Ra$_{2}$CuPoO$_{6}$ [Fm$\bar{3}$m, cubic], Br at the Po position (BrPo), 1 out of 4 / DFT (r2SCAN) / density of states within about 0.4 eV of the Fermi energy 0.256 states/eV per atom
Ba$_{2}$AgIn$_{2}$ [C2/m, monoclinic] / hybrid DFT (HSE06) / density of states within about 0.2 eV of the Fermi energy 0.506 states/eV per atom
rock-salt MnN [Fm-3m] / TM (remark: not the ground state) / density of states within about 0.4 eV of the Fermi energy 0.560 states/eV per atom / spin polarization ratio near the Fermi energy 12.18 % / highest spin moment of any atom 3.257 Bohr magnetons [expt.: MnN (theta-MnN, tetragonally distorted NaCl type, I4/mmm): ordered moment 3.3 μB (for Mn, 300 K, neutron powder diffraction)]
MgNbCo$_{2}$ [P4/mmm, tetragonal] / DFT (r2SCAN) / density of states within about 0.2 eV of the Fermi energy 0.515 states/eV per atom / Fermi velocity averaged over the Fermi surface 3.658 10⁵ m/s / spin polarization ratio near the Fermi energy 42.07 % / highest spin moment of any atom 0.988 Bohr magnetons
stannite Cu$_{2}$ZnSiTe$_{4}$ [I$\bar{4}$2m, tetragonal], Ni at the Si position (NiSi), 1 out of 4 / hybrid DFT (HSE06) / calculated largest energy gap near the Fermi level 0.382 eV / calculated E$_{gap}$ (HOMO-LUMO) 0.000 eV [expt.: undoped Cu2ZnSiTe4 (tetragonal, I-42m): band gap 1.47 eV]
MAX-phase Mo$_{2}$GaC / DFT (PBEsol) / density of states within about 0.4 eV of the Fermi energy 0.579 states/eV per atom
Cu$_{2}$CoBr$_{4}$ [I$\bar{4}$2m, tetragonal] / DFT (PBEsol) / total magnetic moment per atom 0.43 Bohr magnetons per atom
Sn$_{4}$C$_{2}$PSe [Amm2, orthorhombic] / hybrid DFT (HSE06) / calculated band gap E$_{g}$ 0.00 eV
Ca$_{3}$Pt$_{3}$Ni$_{2}$PdGe$_{6}$ [F222, orthorhombic] / hybrid DFT (HSE06) / density of states within about 0.4 eV of the Fermi energy 0.408 states/eV per atom
ordered Hg$_{0.5}$Zn$_{0.5}$S [I$\bar{4}$2d, tetragonal] / DFT (r2SCAN) / elastic constant C$_{44}$ 33.87 GPa / Poisson's ratio (Voigt–Reuss–Hill average) 0.344 / longitudinal wave speed c$_{L}$ in a polycrystal 4.054 km s⁻¹ / transverse sound velocity v$_{t}$ of the polycrystalline aggregate 1.976 km s⁻¹ / θ$_{D}$^el 234.0 K
AgAl$_{3}$(100) slab [Pmmn, orthorhombic], film thickness 4.4 Å / DFT (PBEsol) / density of states within about 0.2 eV of the Fermi energy 0.433 states/eV per atom
HfSnGe$_{2}$O$_{8}$ [C2/m, monoclinic], neutral O vacancy defect (VO) (next to 1 Ge, 1 Hf and 1 Sn), 36-atom cell, μ$_{i}$ = μ$_{i}$(pure element) / r2SCAN+rVV10 (remark: doubtful: it includes the strain energy of another functional's geometry) / formation enthalpy 4.83 eV
ordered In$_{0.8}$Ga$_{0.2}$As [I$\bar{4}$, tetragonal], neutral In vacancy defect (VIn), 40-atom cell, μ$_{i}$ = μ$_{i}$(pure element) / MS-B86bl (remark: doubtful: it includes the strain energy of another functional's geometry) / formation enthalpy 3.29 eV
Ca$_{2}$Ru$_{3}$O$_{8}$ [C2/m, monoclinic] / DFT (PBEsol) (remark: doubtful) / lowest q = 0 optical phonon frequency ν$_{opt}$ (minus sign if imaginary) 118.7 cm⁻¹
ordered PtS$_{1.5}$Se$_{0.5}$, Te at the S position (TeS) (site 1 of 3) in a sheet, with 5.56% tellurium / DFT (PBEsol) (remark: doubtful) / EA 4.42 eV
YScHf$_{2}$P$_{4}$ [P2/m, monoclinic], neutral Sc vacancy defect (VSc), 32 atoms/cell / DFT (r2SCAN) / density of states within about 0.4 eV of the Fermi energy 0.259 states/eV per atom
Mg$_{6}$ZnGa$_{2}$ [P$\bar{6}$2m, hexagonal] / DFT (r2SCAN) / density of states within about 0.4 eV of the Fermi energy 0.358 states/eV per atom
CrRu$_{2}$ [Pnma, orthorhombic] / rev-vdW-DF2 (remark: doubtful: it includes the strain energy of another functional's geometry) / heat of formation 0.07 eV/atom
W$_{2}$SnTe$_{3}$SSe$_{2}$, 2D form / DFT (r2SCAN) / vacuum work function 4.81 eV
ordered YSc$_{0.75}$In$_{0.25}$N$_{2}$ [P2/m, monoclinic], neutral N vacancy defect (VN) (site 2 of 4), 32-atom cell, μ$_{i}$ = μ$_{i}$(pure element) / PET-OMat-S (machine-learned potential) / formation enthalpy 3.60 eV
HfSnZnN [Cmcm, orthorhombic] / DFT (PBEsol) / transverse sound velocity v$_{t}$ of the polycrystalline aggregate 1.684 km s⁻¹ / θ$_{D}$^el 214.5 K
Rh5Cu [C2/m], (110) surface, 10.2 Å film / vdW-DF3-opt2 / density of states within about 0.2 eV of the Fermi energy 1.738 states/eV per atom
Co$_{2}$GaGe$_{2}$ [P$\bar{3}$m1, trigonal] / DFT (PBEsol) / elastic constant C$_{33}$ 341.4 GPa / elastic constant C$_{44}$ 60.69 GPa / Poisson's ratio (Voigt–Reuss–Hill average) 0.314 / longitudinal wave speed c$_{L}$ in a polycrystal 5.410 km s⁻¹ / transverse sound velocity v$_{t}$ of the polycrystalline aggregate 2.817 km s⁻¹ / θ$_{D}$^el 395.5 K
Sc$_{5}$TiIn$_{6}$ [Immm, orthorhombic] / DFT (PBEsol) (remark: without LO-TO splitting) / highest-frequency Γ mode without LO–TO splitting 228 cm⁻¹